CrTiTaN₃ [P-3m1] / PET-OMat-S (machine-learned potential) / shear modulus (Hill average) 115.9 GPa / Young's modulus (Hill average) 300.7 GPa / elastic constant C11 415.2 GPa / elastic constant C12 155.9 GPa / elastic constant C13 192.4 GPa / elastic constant C33 319.2 GPa
BaSrTi₂O₆ [P4mm], +1.6% isotropic strain within the (001) plane / PBE / volume 13.0 Å³ per atom
tetragonal PbTiO₃, +0.8% isotropic strain within the (001) plane / PET-MAD-S 1.6 (machine-learned potential) / volume 13.0 Å³ per atom [measured: unstrained PbTiO3 (P4mm): volume = 12.62 Å³/atom (298 K, diffraction)]
MgCd₃S₃Se [Pm] / PBE / formation energy -0.81 eV per atom
CuVSSe [Pmm2], -0.5% isotropic strain within the (001) plane / PBEsol / net magnetic moment 0.50 μB per atom
FeZnSn₈ [C222] / PBEsol / net magnetic moment 0.07 μB per atom
GaTe, ultrathin sheet, biaxially strained in plane by -1% / r2SCAN+rVV10 / mean electron effective mass 0.28 electron masses
In₃GaPAs₃ [R3m], -1.5% uniaxial strain parallel to [11-20] / GFN1-xTB (tight binding) / volume 26.1 Å³ per atom
Ag₅CuSn₂ [Pm] / PBE+D3(BJ) (remark: doubtful: it includes the strain energy of another functional's geometry) / formation energy 0.03 eV per atom
MnSb₂Se₂Te₂, ultrathin sheet / r²SCAN / electron affinity 4.44 eV
Ta₂VC₃ [P-3m1] / MS2 (remark: doubtful: it includes the strain energy of another functional's geometry) / formation energy -0.50 eV per atom
Ga₂BN₃ [R3] / r²SCAN / hole mass (harmonic mean over directions) 0.615 m_e
HgB2ZrO6 [R-3] / MACE-MPA-0 (machine-learned potential) / volume 11.9 Å³ per atom
KLiSnN₂ [P-4m2] / PBEsol / lattice constant a 3.697 Å / lattice constant c 6.218 Å / density 3.767 g/cm³ / mean distance to the nearest neighbour 2.243 Å / shortest distance from Li to its first shell of neighbours 2.104 Å / longest distance from Li to its first shell of neighbours 2.104 Å
GeSi₂N₄ [Cc], -3% strain along the [001] axis, no transverse cell relaxation / PBEsol (remark: doubtful) / hole mass (harmonic mean over directions) 1.186 m_e
ZrVWC₂ [R3m], +1.2% isotropic strain within the (0001) plane / TPSS (remark: doubtful: the k-mesh, or the interpolation on it, may be too coarse) / density of states within about 0.2 eV of the Fermi level 0.316 states/eV per atom
HfSnS₄ [P2/m] / PBE+D3(BJ) / theoretical band gap 0.00 eV
PbH₄ [Cmcm], at the lattice parameters of SnH₄ / TPSS / density of states within about 0.2 eV of the Fermi level 0.162 states/eV per atom
SnTiO2Se [Pmm2] / LDA / lowest optical phonon at the zone centre (negative if imaginary) -119.5 cm⁻¹
cubic CsPbCl3 [Pm-3m] / PBEsol / bulk modulus 25 GPa [measured: bulk modulus = 20.5 GPa (cubic perovskite, 323 K, adiabatic, from single-crystal constants, pulse ultrasonic elastic constants)]
Tl2SeBr6 [Fm-3m] / PBEsol (remark: doubtful) / hole mass (harmonic mean over directions) 1.020 m_e
Mn₂PtNi₉ [P4/mmm] / MACE-MPA-0 (machine-learned potential) / bulk modulus 194 GPa
GaB₅P₆ [Cm] / PBE / lattice constant a 17.34 Å / lattice constant b 3.289 Å / lattice constant c 5.495 Å / density 3.282 g/cm³ / mean distance to the nearest neighbour 1.997 Å / β of the conventional cell 90.14 °
BaPbZr2O6 [P4/mmm], -1.5% uniaxial strain along [110] / LDA / energy relative to the unstrained cell 2.369 meV/atom / uniaxial stress, positive in tension -3.399 GPa
WAl [Cmmm] / LDA / volume 14.8 Å³ per atom
BaPbZrNbO₆ [Pmmm] / MACE-MPA-0 (machine-learned potential) / volume 14.7 Å³ per atom
ordered Hf₀.₂₅Ti₀.₇₅O₂ [Cmmm], +1% uniaxial strain parallel to [100] / GFN1-xTB (tight binding) / volume 9.7 Å³ per atom
ZrO₂ [Pca2₁] / PBE / theoretical smallest direct gap 4.050 eV [measured: ZrO2 (monoclinic, P21/c): smallest direct gap = 5.3 eV (electron energy loss spectroscopy)]
PtNiGeSi [Pm], at 7.5 GPa / PET-OMat-S (machine-learned potential) / volume 13.8 Å³ per atom
ordered MoSe₁.₅Te₀.₅ [P3m1], -3% isotropic strain within the (0001) plane / PBE+D3(BJ) / lowest optical phonon at the zone centre (negative if imaginary) 32.09 cm⁻¹
TaNbMo₂Ir₄Si₄ [Pm] / PBE / density of states within about 0.4 eV of the Fermi level 0.510 states/eV per atom / spin polarisation near the Fermi level 2.89 % / largest spin moment on one atom 0.421 μB
In₂O₃ [C2/m] / HSE06@PBE / theoretical smallest direct gap 2.491 eV [measured: In2O3 (bixbyite, Ia-3): optical gap = 3.71 eV]